Simulation summary

crystal & space group & system & expt. & method & remark & result \\
\hline
TaVCN & P3m1, no. 156 & - & - & PET-OMat-S (machine-learned potential) & without LO-TO splitting & ω$_{max}$(Γ) 704 cm-1 \\
Sr$_{2}$AlSbO$_{6}$ & Fm$\bar{3}$m, no. 225 & - & - & GW (G0W0@PBE) & - & theoretical band-gap energy 4.31 eV \\
erniggliite (Tl$_{2}$As$_{2}$SnS$_{6}$) & - & -2.4% (0001) biaxial strain & unstrained Tl2As2SnS6 (P-3): volume = 25.17 Å³/atom (diffraction) & PET-OMAD-S (machine-learned potential) & - & average volume per atom 24.4 Å3/atom \\
YSc2In3N6 & P3m1 & +1% biaxial strain in the (0001) plane & - & PET-MAD-S 1.6 (machine-learned potential) & - & E$_{strained}$ − E$_{unstrained}$ 3.203 meV atom⁻¹; mean in-plane stress σ$_{∥}$ (positive = tensile) 4.018 GPa \\
CaH$_{2}$ & Fm$\bar{3}$m, no. 225 & at 4.5 GPa & - & vdW-DF-C09 & without LO-TO splitting & ω$_{max}$(Γ) 1058 cm-1 \\
MnCoOS & Cm, no. 8 & -1% uniaxial deformation along [010] & - & PBE+D2 & - & largest atomic spin magnetic moment 3.604 μB \\
Al$_{4}$ZrC$_{4}$ & P$\bar{3}$m1, no. 164 & strained +1.5% in shear between [11$\bar{2}$0] and [0001] & - & PET-OMat-S (machine-learned potential) & - & E$_{strained}$ − E$_{unstrained}$ 1.013 meV atom⁻¹; shearing stress (τ) 1.806 GPa \\
monoclinic LiScN₂Br₂ & P2₁/c & on the lattice of LiScN2Cl2 & - & DFT-PBEsol & - & average DOS within approximately ±0.4 eV of the Fermi level 0.350 states/eV per atom \\
Ba2ZrNbO6 & P4/mmm & started as P4mm & - & DFT-PBE & - & ΔH$_{f}$ -3.05 eV/atom \\
CuSn$_{3}$O$_{4}$ & P4mm, no. 99 & - & - & rev-vdW-DF2 & - & density 5.999 g/cm3; average nearest-neighbour interatomic distance 2.136 Å; lattice parameter along the a axis 3.844 Å; unit cell dimension c 9.059 Å; avg. NN distance at the Cu site (4 neighbors) 1.955 Å \\
Hf3ZrO8 & Pmm2 & - & - & DFT-PBE & - & m$_{e}$* 1.02 m₀ \\
rock-salt ScBi & Fm-3m & - & - & DFT-PBEsol & - & average DOS within approximately ±0.2 eV of the Fermi level 0.200 states/eV per atom; mean Fermi velocity ⟨v$_{F}$⟩ 6.071 10⁵ m/s \\
Hf$_{3}$VC$_{4}$ & Pm$\bar{3}$m, no. 221 & - & - & DFT-PBEsol & - & lattice parameter along the a axis 4.520 Å; density 11.41 g/cm3; average nearest-neighbour interatomic distance 2.260 Å \\
Mg$_{4}$Ga$_{2}$O$_{7}$ & P6$_{3}$/mmc, no. 194 & at 8 GPa & - & PBE0@PBE & - & theoretical smallest direct gap 5.413 eV \\
H2FeO2 & - & sheet, +0.5% biaxial strain in its plane & - & hybrid DFT (HSE06) & - & theoretical band-gap energy 1.48 eV \\
Sc$_{2}$InN$_{3}$ & C2/m, no. 12 & ordered C2/m structure with 39% unlike-atom pairs & - & DFT-PBEsol & - & E$_{rel}$ (reference: C2/m ordering, 44% unlike pairs) -0.288 meV atom⁻¹ \\
TiSiC$_{2}$ & R3m, no. 160 & - & - & DFT-PBE & - & lattice parameter along the a axis 3.192 Å; unit cell dimension c 16.11 Å; density 3.506 g/cm3; average nearest-neighbour interatomic distance 1.939 Å \\
TeO2Se & P4/mmm & - & - & PET-OMat-S (machine-learned potential) & - & average volume per atom 21.8 Å3/atom \\
Ir$_{5}$Ni & P$\bar{6}$m2, no. 187 & - & - & DFT-PBEsol & - & average volume per atom 13.6 Å3/atom \\
ZrSi2O6 & C222 & - & - & DFT-PBEsol & - & average volume per atom 17.1 Å3/atom \\
NiSnC & F$\bar{4}$3m, no. 216 & - & - & DFT-PBEsol & without LO-TO splitting & ω$_{max}$(Γ) 253 cm-1 \\
Sn$_{4}$S$_{6}$TeSe & Pm, no. 6 & - & - & DFT (LDA) & - & average DOS within approximately ±0.4 eV of the Fermi level 0.130 states/eV per atom \\
PdPt$_{3}$Si$_{4}$ & Pm, no. 6 & - & - & revPBE & - & average DOS within approximately ±0.2 eV of the Fermi level 0.253 states/eV per atom \\
Pb$_{3}$ZrTi$_{2}$O$_{9}$ & Pmm2, no. 25 & +1% (010) biaxial strain & - & DFT (r2SCAN) & doubtful & harmonic mean of the directional hole effective masses 0.550 m₀ \\
TlSbGe$_{2}$N$_{4}$ & I$\bar{4}$, no. 82 & - & - & DFT-PBE & - & average DOS within approximately ±0.2 eV of the Fermi level 0.465 states/eV per atom \\
Er$_{4}$Co$_{2}$P$_{5}$ & P$\bar{3}$m1, no. 164 & - & - & DFT-PBE & - & lattice parameter along the a axis 3.849 Å; unit cell dimension c 16.10 Å \\
Co3Pd & C2/m & +1.5% biaxial strain in the (001) plane & - & MEAM (force field) & - & average volume per atom 12.4 Å3/atom \\
InGa$_{2}$As$_{3}$ & P3m1, no. 156 & - & - & SevenNet-0 (machine-learned potential) & - & ΔH$_{f}$ -0.29 eV/atom \\
Ag2Co7Sn3 & P3m1 & - & - & DFT-PBEsol & - & average DOS within approximately ±0.4 eV of the Fermi level 1.157 states/eV per atom; spin polarisation in the vicinity of the Fermi level -59.65 %; largest atomic spin magnetic moment 1.615 μB \\
InGaAsSb & Pmm2, no. 25 & - & - & DFT-PBEsol & - & average volume per atom 28.4 Å3/atom \\
CaSrNF & R3m, no. 160 & +0.5% (0001) biaxial strain & - & vdW-DF-cx & - & theoretical band-gap energy 1.86 eV \\
LaInNi$_{2}$O$_{6}$ & R3, no. 146 & - & - & WC & doubtful: it includes the strain energy of another functional's geometry & ΔH$_{f}$ -1.66 eV/atom \\